Relaxed structures from a DFT study of Co on Sc's site in Sc2O3 (Ia-3)

They can include metastable forms and reference structures, such as a clean host or a free molecule. Learned potentials proposed many of the starting structures, and made any amorphous part.

A periodic cell (CoO48Sc31, charge +3, net moment 3 μB), relaxed in HSE06 with forces of up to 0.17 eV/Å left:
80
Lattice="0 0 -9.8336 0 9.8336 0 9.8336 0 0" pbc="T T T"
Sc 2.446 2.812 -9.798
Sc 2.52 7.699 -9.774
Co 0.005 0.011 -9.676
Sc 7.386 2.157 -9.743
O 8.535 8.636 -8.997
O 3.514 1.279 -8.941
O 1.408 6.217 -8.883
O 6.318 3.649 -8.788
O 5.885 6.348 -8.579
O 6.204 0.936 -8.46
O 8.922 1.374 -8.548
O 0.928 3.545 -8.545
O 3.608 3.965 -8.474
O 8.565 5.93 -8.475
O 3.984 8.455 -8.542
O 1.292 8.941 -8.47
Sc 4.873 2.422 -7.814
Sc 0.042 7.403 -7.737
Sc 7.112 5.034 -7.452
Sc 2.801 0.018 -7.377
Sc 7.734 0.005 -7.37
Sc 2.111 4.921 -7.366
Sc 0.012 2.455 -7.024
Sc 4.911 7.37 -7.037
O 1.313 0.951 -6.292
O 8.457 3.952 -6.313
O 3.627 5.862 -6.294
O 6.21 8.872 -6.327
O 4.012 1.45 -6.216
O 0.936 6.322 -6.213
O 8.894 8.451 -6.241
O 5.761 3.348 -6.135
O 8.468 1.277 -5.858
O 1.362 3.636 -5.864
O 6.305 6.146 -5.89
O 3.508 8.567 -5.866
Sc 7.368 7.712 -4.955
Sc 0.009 0.005 -4.932
Sc 2.459 2.151 -4.926
Sc 7.437 2.761 -4.857
Sc 9.827 4.919 -4.938
Sc 4.888 4.978 -4.86
Sc 2.455 7.028 -4.921
Sc 4.926 9.829 -4.945
O 6.309 1.27 -3.981
O 3.548 3.638 -3.97
O 8.427 6.197 -3.996
O 1.396 8.549 -3.885
O 5.836 8.421 -3.656
O 0.961 1.415 -3.614
O 8.906 3.523 -3.618
O 3.958 6.307 -3.617
O 8.532 8.886 -3.562
O 3.638 0.96 -3.53
O 6.225 3.975 -3.544
O 1.281 5.835 -3.548
Sc 9.793 7.327 -2.899
Sc 4.952 2.483 -2.813
Sc 2.16 0.061 -2.542
Sc 2.802 4.901 -2.457
Sc 7.716 4.914 -2.467
Sc 6.989 9.755 -2.53
Sc 9.829 2.496 -2.118
Sc 4.891 7.363 -2.11
O 8.482 0.953 -1.378
O 1.304 3.906 -1.386
O 6.228 5.869 -1.395
O 3.537 8.885 -1.381
O 5.988 1.416 -1.296
O 3.985 3.497 -1.28
O 8.942 6.349 -1.305
O 0.767 8.311 -1.163
O 6.265 8.545 -0.969
O 1.177 1.095 -0.876
O 8.446 3.64 -0.929
O 3.539 6.194 -0.934
Sc 7.38 7.071 -0.055
Sc 0.032 4.929 -0.008
Sc 4.918 4.93 -0.009
Sc 4.93 9.822 -0.007

A periodic cell (CoO48Sc31, charge +2, net moment 4 μB), relaxed in HSE06:
80
Lattice="0 0 -9.8336 0 9.8336 0 9.8336 0 0" pbc="T T T"
Sc 2.53 2.855 -9.772
O 3.551 1.302 -8.893
O 6.32 3.623 -8.899
O 1.369 6.3 -8.888
O 8.445 8.536 -8.912
O 8.957 1.32 -8.617
O 5.852 6.322 -8.552
O 3.88 8.439 -8.554
O 6.224 0.938 -8.459
O 0.951 3.569 -8.543
O 8.535 5.844 -8.458
O 3.644 3.999 -8.431
O 1.143 9.076 -8.318
Sc 4.949 2.469 -7.726
Sc 9.767 7.315 -7.7
Sc 2.106 4.939 -7.36
Sc 7.02 4.914 -7.373
Sc 7.723 9.818 -7.376
Sc 2.888 0.039 -7.332
Sc 0.013 2.462 -7.046
Sc 4.907 7.362 -7.02
O 1.294 0.897 -6.34
O 8.551 3.97 -6.318
O 3.617 5.864 -6.295
O 6.205 8.886 -6.322
O 3.99 1.397 -6.208
O 5.866 3.529 -6.214
O 0.933 6.295 -6.198
O 8.882 8.435 -6.211
O 8.461 1.285 -5.899
O 1.389 3.602 -5.871
O 6.299 6.206 -5.865
O 3.532 8.544 -5.841
Sc 2.475 2.115 -4.918
Sc 7.37 2.799 -4.942
Sc 0.006 4.904 -4.921
Sc 4.921 4.912 -4.922
Sc 2.465 7.015 -4.898
Sc 7.362 7.716 -4.926
Sc 4.938 9.831 -4.917
Sc 9.819 9.82 -4.921
O 6.323 1.283 -3.976
O 3.533 3.613 -3.981
O 8.458 6.215 -3.969
O 1.381 8.522 -3.908
O 0.944 1.382 -3.633
O 8.881 3.519 -3.637
O 3.971 6.283 -3.624
O 5.862 8.438 -3.634
O 3.637 0.943 -3.538
O 6.215 3.974 -3.541
O 1.28 5.846 -3.497
O 8.542 8.887 -3.536
Sc 4.936 2.463 -2.816
Sc 9.788 7.362 -2.814
Sc 2.143 0.004 -2.525
Sc 2.817 4.881 -2.483
Sc 7.714 4.919 -2.472
Sc 7.018 9.813 -2.466
Sc 9.756 2.457 -2.162
Sc 4.928 7.365 -2.136
O 8.556 0.909 -1.375
O 1.293 3.85 -1.409
O 6.215 5.861 -1.398
O 3.614 8.867 -1.42
O 5.866 1.381 -1.296
O 3.997 3.537 -1.287
O 8.924 6.313 -1.289
O 0.881 8.665 -1.084
O 1.482 1.337 -0.979
O 8.439 3.624 -0.957
O 3.515 6.196 -0.953
O 6.29 8.538 -0.945
Sc 2.532 7.679 -0.058
Sc 4.924 0.004 -0.021
Sc 7.361 2.101 -0.01
Sc 4.944 4.915 -0.004
Sc 9.821 4.906 -0.005
Sc 7.36 7.024 -0.018
Co 9.624 9.816 -0.004

A periodic cell (CoO48Sc31, charge +1, net moment 5 μB), relaxed in HSE06:
80
Lattice="0 0 -9.8336 0 9.8336 0 9.8336 0 0" pbc="T T T"
Sc 4.912 0.012 -9.832
Co 9.786 0.058 -9.775
Sc 2.458 2.79 -9.812
Sc 0.009 4.908 -9.83
Sc 2.501 7.713 -9.769
O 8.515 8.608 -8.968
O 3.531 1.29 -8.896
O 6.31 3.628 -8.894
O 1.398 6.209 -8.892
O 8.918 1.378 -8.558
O 5.864 6.317 -8.552
O 6.215 0.937 -8.455
O 0.944 3.532 -8.547
O 3.618 3.967 -8.456
O 8.545 5.895 -8.467
O 3.977 8.446 -8.533
O 1.29 8.924 -8.469
Sc 4.925 2.465 -7.729
Sc 0.025 7.4 -7.749
Sc 2.798 0.011 -7.375
Sc 7.746 0.009 -7.387
Sc 2.112 4.923 -7.375
Sc 7.03 4.929 -7.387
Sc 0.011 2.457 -7.032
Sc 4.919 7.373 -7.02
O 1.294 0.944 -6.292
O 8.55 3.974 -6.323
O 3.626 5.861 -6.302
O 6.214 8.9 -6.318
O 3.977 1.397 -6.211
O 5.862 3.537 -6.214
O 0.945 6.319 -6.211
O 8.898 8.458 -6.234
O 8.451 1.293 -5.872
O 1.395 3.629 -5.87
O 6.303 6.216 -5.866
O 3.519 8.549 -5.847
Sc 4.934 0.005 -4.934
Sc 9.823 0.017 -4.924
Sc 2.468 2.131 -4.935
Sc 7.375 2.811 -4.93
Sc 0.004 4.902 -4.937
Sc 4.921 4.919 -4.923
Sc 2.47 7.018 -4.913
Sc 7.361 7.739 -4.938
O 6.313 1.294 -3.977
O 3.539 3.628 -3.977
O 8.437 6.201 -3.995
O 1.398 8.55 -3.889
O 0.956 1.407 -3.621
O 8.89 3.515 -3.628
O 3.969 6.294 -3.62
O 5.847 8.447 -3.629
O 8.533 8.895 -3.56
O 3.634 0.954 -3.528
O 6.217 3.982 -3.53
O 1.285 5.842 -3.54
Sc 9.791 7.338 -2.899
Sc 4.938 2.474 -2.811
Sc 2.16 0.069 -2.526
Sc 2.805 4.896 -2.456
Sc 7.726 4.906 -2.474
Sc 7.023 9.825 -2.455
Sc 9.799 2.432 -2.096
Sc 4.903 7.365 -2.11
O 8.535 0.92 -1.352
O 1.291 3.905 -1.386
O 6.233 5.87 -1.392
O 3.534 8.875 -1.379
O 5.854 1.382 -1.296
O 3.971 3.515 -1.29
O 8.94 6.341 -1.301
O 0.759 8.326 -1.177
O 1.306 1.139 -0.888
O 8.441 3.637 -0.945
O 3.535 6.199 -0.935
O 6.267 8.542 -0.941
Sc 7.371 2.097 -0.003
Sc 4.925 4.912 -0.004
Sc 7.376 7.046 -0.014

A periodic cell (CoO48Sc31, charge +4, net moment 4 μB), relaxed in DD-RSH-CAM with forces of up to 0.11 eV/Å left:
80
Lattice="0 0 -9.8336 0 9.8336 0 9.8336 0 0" pbc="T T T"
Sc 2.423 2.759 -9.787
O 3.559 1.276 -8.881
O 1.387 6.226 -8.902
O 8.659 8.742 -8.945
O 6.296 3.649 -8.817
O 9.107 1.508 -8.705
O 5.866 6.354 -8.576
O 6.289 0.936 -8.482
O 0.887 3.518 -8.526
O 3.6 3.963 -8.461
O 8.539 5.948 -8.472
O 3.821 8.419 -8.542
O 1.344 8.903 -8.364
Sc 4.898 2.42 -7.83
Sc 9.829 7.346 -7.713
Sc 7.106 5.026 -7.467
Sc 2.112 4.918 -7.373
Sc 2.872 0.076 -7.291
Sc 7.649 9.747 -7.292
Sc 4.867 7.348 -7.041
Sc 0.042 2.505 -6.945
O 1.327 0.961 -6.278
O 8.455 3.97 -6.279
O 3.602 5.859 -6.275
O 6.189 8.832 -6.3
O 4.043 1.454 -6.19
O 0.914 6.299 -6.225
O 8.857 8.409 -6.223
O 5.77 3.328 -6.128
O 8.458 1.269 -5.958
O 6.277 6.111 -5.892
O 3.535 8.57 -5.851
O 1.365 3.64 -5.843
Sc 2.364 7.085 -4.993
Sc 2.456 2.137 -4.883
Sc 4.909 4.908 -4.913
Sc 9.828 4.927 -4.895
Sc 7.376 7.667 -4.903
Sc 0 9.818 -4.916
Sc 4.918 9.826 -4.878
Sc 7.454 2.75 -4.833
O 6.325 1.267 -3.959
O 8.468 6.196 -3.964
O 1.36 8.555 -3.976
O 3.529 3.707 -3.941
O 4.069 6.512 -3.713
O 0.94 1.383 -3.608
O 8.908 3.517 -3.609
O 6.212 3.968 -3.558
O 5.836 8.388 -3.625
O 8.519 8.876 -3.556
O 3.621 0.979 -3.53
O 1.374 5.881 -3.538
Sc 4.917 2.465 -2.792
Sc 9.825 7.384 -2.812
Sc 2.107 0.004 -2.478
Sc 7.719 4.917 -2.458
Sc 7.038 9.819 -2.467
Sc 2.697 4.791 -2.371
Sc 9.8 2.422 -2.097
Sc 4.978 7.429 -2.03
O 8.523 0.911 -1.378
O 6.227 5.878 -1.363
O 3.632 8.886 -1.387
O 5.843 1.387 -1.292
O 3.94 3.496 -1.258
O 1.26 3.906 -1.349
O 8.9 6.293 -1.3
O 0.918 8.469 -1.279
O 3.524 6.188 -1.065
O 1.298 1.208 -0.876
O 8.422 3.618 -0.939
O 6.318 8.56 -0.916
Co 9.813 9.82 -0.203
Sc 7.312 2.129 -0.071
Sc 7.399 7.057 -0.062
Sc 2.466 7.66 -0.118
Sc 4.909 4.914 -0.004
Sc 9.816 4.912 -0.009
Sc 4.9 9.827 -0.014

A periodic cell (CoO48Sc31, charge +3, net moment 3 μB), relaxed in DD-RSH-CAM with forces of up to 0.14 eV/Å left:
80
Lattice="0 0 -9.8336 0 9.8336 0 9.8336 0 0" pbc="T T T"
Sc 2.444 2.808 -9.808
Sc 2.529 7.703 -9.768
Sc 7.364 2.176 -9.728
Co 0.015 0.016 -9.638
O 8.538 8.635 -8.978
O 3.517 1.282 -8.939
O 1.403 6.223 -8.887
O 6.316 3.645 -8.768
O 8.919 1.367 -8.563
O 5.897 6.347 -8.575
O 6.201 0.943 -8.46
O 0.936 3.548 -8.543
O 3.605 3.956 -8.472
O 8.568 5.935 -8.486
O 3.988 8.457 -8.542
O 1.301 8.931 -8.462
Sc 4.856 2.407 -7.806
Sc 0.043 7.405 -7.728
Sc 7.127 5.051 -7.457
Sc 2.798 0.01 -7.372
Sc 7.727 0 -7.367
Sc 2.112 4.926 -7.367
Sc 0.008 2.456 -7.028
Sc 4.909 7.368 -7.038
O 1.307 0.952 -6.29
O 8.454 3.952 -6.308
O 3.624 5.864 -6.281
O 6.211 8.864 -6.323
O 3.988 1.427 -6.228
O 0.939 6.318 -6.211
O 8.89 8.455 -6.236
O 5.756 3.34 -6.122
O 8.475 1.28 -5.863
O 1.359 3.634 -5.873
O 6.304 6.149 -5.897
O 3.511 8.558 -5.867
Sc 4.919 0 -4.956
Sc 7.367 7.711 -4.953
Sc 0.007 0.006 -4.924
Sc 2.461 2.153 -4.932
Sc 7.454 2.758 -4.851
Sc 9.83 4.918 -4.938
Sc 4.891 4.99 -4.851
Sc 2.449 7.033 -4.914
O 6.295 1.278 -3.994
O 3.562 3.638 -3.974
O 8.431 6.197 -3.994
O 1.387 8.552 -3.867
O 5.828 8.427 -3.658
O 0.972 1.417 -3.617
O 8.909 3.531 -3.615
O 6.231 3.968 -3.55
O 3.954 6.301 -3.609
O 8.519 8.881 -3.567
O 3.64 0.966 -3.538
O 1.282 5.839 -3.55
Sc 9.778 7.321 -2.895
Sc 4.956 2.484 -2.81
Sc 2.171 0.079 -2.539
Sc 2.806 4.899 -2.459
Sc 7.712 4.91 -2.464
Sc 6.966 9.758 -2.549
Sc 0.026 2.511 -2.126
Sc 4.89 7.362 -2.108
O 8.513 0.929 -1.471
O 1.314 3.915 -1.382
O 6.226 5.863 -1.388
O 3.534 8.883 -1.373
O 6.013 1.408 -1.299
O 3.99 3.508 -1.281
O 8.932 6.324 -1.31
O 0.726 8.326 -1.134
O 6.256 8.54 -0.98
O 1.174 1.099 -0.887
O 8.452 3.61 -0.937
O 3.546 6.197 -0.932
Sc 7.389 7.078 -0.063
Sc 0.03 4.929 -0.008
Sc 4.915 4.934 0
Sc 4.933 9.826 -0.013

A periodic cell (CoO48Sc31, charge +2, net moment 2 μB), relaxed in DD-RSH-CAM with forces of up to 0.20 eV/Å left:
80
Lattice="0 0 -9.8336 0 9.8336 0 9.8336 0 0" pbc="T T T"
Co 0.194 0.021 -9.827
Sc 7.296 2.171 -9.757
Sc 2.469 2.808 -9.819
Sc 0.011 4.929 -9.826
Sc 4.879 4.917 -9.829
Sc 2.466 7.736 -9.826
Sc 4.911 9.829 -9.818
O 3.545 1.296 -8.89
O 6.306 3.642 -8.875
O 1.395 6.21 -8.874
O 8.36 8.522 -8.906
O 8.94 1.176 -8.742
O 5.836 6.293 -8.554
O 0.918 3.531 -8.541
O 3.959 8.46 -8.541
O 1.266 8.923 -8.466
O 6.212 0.975 -8.418
O 3.613 3.969 -8.441
O 8.533 5.999 -8.442
Sc 4.896 2.471 -7.695
Sc 0.09 7.355 -7.666
Sc 2.809 0.018 -7.371
Sc 2.124 4.912 -7.359
Sc 7.02 4.956 -7.354
Sc 7.692 0.024 -7.314
Sc 0.044 2.471 -7.024
Sc 4.896 7.372 -7.026
O 1.292 0.948 -6.295
O 8.55 3.987 -6.332
O 3.618 5.863 -6.289
O 6.2 8.892 -6.301
O 3.963 1.39 -6.205
O 5.863 3.555 -6.215
O 0.958 6.307 -6.197
O 8.879 8.459 -6.238
O 8.455 1.317 -5.927
O 1.375 3.615 -5.868
O 6.292 6.223 -5.864
O 3.513 8.545 -5.866
Sc 0.01 0.009 -4.917
Sc 4.892 0.002 -4.928
Sc 2.469 2.113 -4.909
Sc 7.366 2.817 -4.941
Sc 4.91 4.92 -4.915
Sc 9.831 4.926 -4.914
Sc 2.463 7.033 -4.891
Sc 7.359 7.714 -4.931
O 6.292 1.286 -3.997
O 3.541 3.621 -3.969
O 8.447 6.226 -3.971
O 1.364 8.544 -3.933
O 0.948 1.394 -3.62
O 8.899 3.544 -3.638
O 3.964 6.298 -3.617
O 5.839 8.435 -3.635
O 3.626 0.946 -3.519
O 6.219 3.963 -3.55
O 1.283 5.869 -3.518
O 8.529 8.923 -3.527
Sc 4.928 2.468 -2.814
Sc 9.808 7.377 -2.793
Sc 2.106 0.019 -2.458
Sc 2.812 4.916 -2.467
Sc 7.724 4.891 -2.483
Sc 6.944 9.78 -2.522
Sc 0.075 2.531 -2.138
Sc 4.881 7.365 -2.112
O 8.703 0.726 -1.542
O 1.301 3.99 -1.373
O 6.184 5.826 -1.402
O 3.602 8.895 -1.374
O 5.976 1.384 -1.286
O 3.979 3.516 -1.287
O 8.873 6.25 -1.301
O 0.865 8.533 -1.215
O 8.47 3.522 -0.952
O 1.373 1.302 -0.916
O 3.515 6.213 -0.943
O 6.278 8.521 -0.95
Sc 7.292 6.955 -0.08

A periodic cell (CoO48Sc31, charge +1, net moment 1 μB), relaxed in DD-RSH-CAM with forces of up to 0.14 eV/Å left:
80
Lattice="0 0 -9.8336 0 9.8336 0 9.8336 0 0" pbc="T T T"
Sc 7.385 2.078 -9.828
Sc 2.461 2.814 -9.798
O 8.543 8.592 -8.99
O 3.558 1.305 -8.892
O 6.31 3.617 -8.896
O 1.378 6.243 -8.894
O 8.988 1.287 -8.597
O 5.861 6.315 -8.552
O 6.243 0.941 -8.458
O 0.94 3.558 -8.531
O 3.618 3.973 -8.451
O 8.537 5.908 -8.462
O 3.926 8.463 -8.539
O 1.24 8.99 -8.548
Sc 0.009 7.386 -7.759
Sc 4.938 2.473 -7.724
Sc 2.812 0.036 -7.371
Sc 2.111 4.937 -7.366
Sc 7.025 4.925 -7.385
Sc 7.756 9.827 -7.386
Sc 0.033 2.463 -7.022
Sc 4.901 7.376 -7.029
O 1.302 0.943 -6.278
O 8.547 3.975 -6.313
O 3.619 5.866 -6.294
O 6.213 8.888 -6.316
O 3.974 1.386 -6.218
O 5.869 3.541 -6.214
O 0.941 6.309 -6.218
O 8.889 8.452 -6.247
O 8.461 1.295 -5.908
O 1.384 3.618 -5.863
O 6.294 6.213 -5.872
O 3.521 8.55 -5.862
Sc 4.917 0 -4.92
Sc 2.471 2.11 -4.9
Sc 7.378 2.803 -4.929
Sc 0 4.916 -4.919
Sc 4.916 4.917 -4.92
Sc 2.453 7.028 -4.912
Sc 7.36 7.725 -4.936
Sc -0.001 9.832 -4.919
O 6.311 1.283 -3.975
O 3.54 3.62 -3.967
O 8.448 6.214 -3.977
O 1.373 8.537 -3.93
O 0.941 1.381 -3.593
O 8.889 3.523 -3.621
O 3.962 6.292 -3.623
O 5.856 8.447 -3.62
O 8.528 8.892 -3.56
O 3.618 0.943 -3.524
O 6.213 3.966 -3.545
O 1.284 5.861 -3.524
Sc 4.928 2.455 -2.808
Sc 9.796 7.372 -2.818
Sc 2.074 0.009 -2.453
Sc 2.804 4.905 -2.456
Sc 7.721 4.898 -2.472
Sc 7.019 9.795 -2.467
Sc 9.823 2.447 -2.081
Sc 4.894 7.361 -2.112
O 1.293 3.926 -1.374
O 6.212 5.859 -1.389
O 3.585 8.891 -1.383
O 8.591 0.844 -1.291
O 5.906 1.371 -1.298
O 3.973 3.521 -1.286
O 8.893 6.276 -1.309
O 0.845 8.545 -1.242
O 8.453 3.589 -0.946
O 3.519 6.214 -0.945
O 6.274 8.528 -0.944
O 1.287 1.24 -0.847
Sc 4.916 4.918 -0.001
Sc 9.83 4.917 -0.002
Sc 7.371 7.017 -0.043
Sc 2.448 7.755 -0.008
Sc 4.914 9.832 -0.004
Co 9.832 9.832 -0.003

A periodic cell (CoO48Sc31, charge +1, net moment 3 μB), relaxed in DD-RSH-CAM with forces of up to 0.13 eV/Å left:
80
Lattice="0 0 -9.8336 0 9.8336 0 9.8336 0 0" pbc="T T T"
Sc 2.457 2.809 -9.825
O 3.552 1.294 -8.896
O 6.319 3.616 -8.898
O 1.401 6.213 -8.876
O 8.332 8.538 -8.946
O 8.99 1.219 -8.608
O 5.834 6.28 -8.556
O 6.242 0.946 -8.453
O 0.923 3.539 -8.54
O 3.95 8.456 -8.542
O 1.25 8.925 -8.482
O 3.621 3.961 -8.448
O 8.539 6.005 -8.441
Sc 4.932 2.461 -7.729
Sc 0.101 7.355 -7.674
Sc 2.808 0.018 -7.38
Sc 2.128 4.902 -7.367
Sc 7.02 4.929 -7.377
Sc 7.708 0.04 -7.308
Sc 0.033 2.452 -7.032
Sc 4.902 7.372 -7.029
O 1.301 0.942 -6.288
O 8.551 3.982 -6.329
O 3.62 5.86 -6.294
O 8.886 8.463 -6.266
O 6.205 8.895 -6.296
O 3.98 1.383 -6.214
O 5.868 3.545 -6.22
O 0.961 6.303 -6.203
O 8.455 1.312 -5.887
O 1.383 3.614 -5.868
O 6.292 6.215 -5.873
O 3.521 8.54 -5.865
Sc 0.013 0.004 -4.913
Sc 2.472 2.109 -4.913
Sc 7.37 2.819 -4.925
Sc 0 4.91 -4.91
Sc 4.915 4.914 -4.921
Sc 2.47 7.027 -4.894
Sc 7.362 7.719 -4.926
Sc 4.909 9.831 -4.909
O 6.309 1.29 -3.98
O 3.538 3.623 -3.973
O 8.451 6.212 -3.982
O 1.376 8.54 -3.94
O 0.942 1.385 -3.617
O 8.891 3.53 -3.627
O 3.969 6.296 -3.623
O 5.859 8.445 -3.619
O 8.536 8.888 -3.568
O 3.62 0.944 -3.525
O 6.213 3.967 -3.546
O 1.285 5.867 -3.524
Sc 4.924 2.456 -2.811
Sc 9.807 7.385 -2.803
Sc 2.091 0.02 -2.454
Sc 2.802 4.912 -2.457
Sc 7.729 4.896 -2.478
Sc 7.038 9.822 -2.467
Sc 9.829 2.454 -2.095
Sc 4.887 7.373 -2.118
O 8.58 0.899 -1.356
O 1.289 3.975 -1.372
O 6.185 5.835 -1.41
O 3.595 8.89 -1.381
O 5.889 1.371 -1.296
O 3.963 3.519 -1.294
O 8.875 6.278 -1.308
O 0.841 8.55 -1.227
O 1.366 1.297 -0.914
O 8.459 3.61 -0.934
O 3.513 6.214 -0.946
O 6.297 8.524 -0.943
Sc 7.296 6.95 -0.071
Co 0.095 0.071 -0.037
Sc 7.397 2.071 -0.012
Sc 0.01 4.928 -0.011
Sc 4.896 4.896 -0.003
Sc 2.446 7.75 -0.001
Sc 4.915 9.832 0
